{"compound": "ZrSnGeSiO8", "space_group": "Pm", "method": "DFT-PBEsol", "static dielectric constant ε0": 18.2}
{"compound": "BiF5", "space_group": "I4/m", "method": "PBE+D3(BJ)", "static dielectric constant ε0": 7.0}
{"compound": "rock-salt LiCl", "space_group": "Fm-3m", "method": "RPBE+D3", "static dielectric constant ε0": 21.4, "experimental value": "static permittivity = 11.05 (static)"}
{"compound": "MgCd2ZnTeSe3", "space_group": "P1", "method": "DFT-PBEsol", "remark": "doubtful", "static dielectric constant ε0": 10.2}
{"compound": "Ca4F6BrCl", "space_group": "Pm", "method": "DFT-PBEsol", "static dielectric constant ε0": 7.4}
{"compound": "willemite-II Si3N4", "space_group": "I-43d", "method": "DFT-PBEsol", "static dielectric constant ε0": 9.6, "experimental value": "Si3N4 (amorphous): static permittivity = 7.5"}
{"compound": "ScGaIn2O6", "space_group": "R3", "method": "DFT-PBE", "static dielectric constant ε0": 16.9}
{"compound": "AlSb", "method": "DFT-PBE", "remark": "doubtful", "static dielectric constant ε0": 13.5, "experimental value": "static permittivity = 12.04"}
{"compound": "TiSiN2O", "space_group": "P21", "method": "DFT (LDA)", "static dielectric constant ε0": 8.9}
{"compound": "Zr2TiSiO8", "space_group": "I-4m2", "method": "DFT-PBE", "static dielectric constant ε0": 18.6}
{"compound": "Ti3F6Br5Cl", "space_group": "C2", "method": "PBE+D3(BJ)", "remark": "doubtful", "static dielectric constant ε0": 16.1}
{"compound": "chalcopyrite MgSiAs2", "method": "DFT-r2SCAN", "static dielectric constant ε0": 10.8}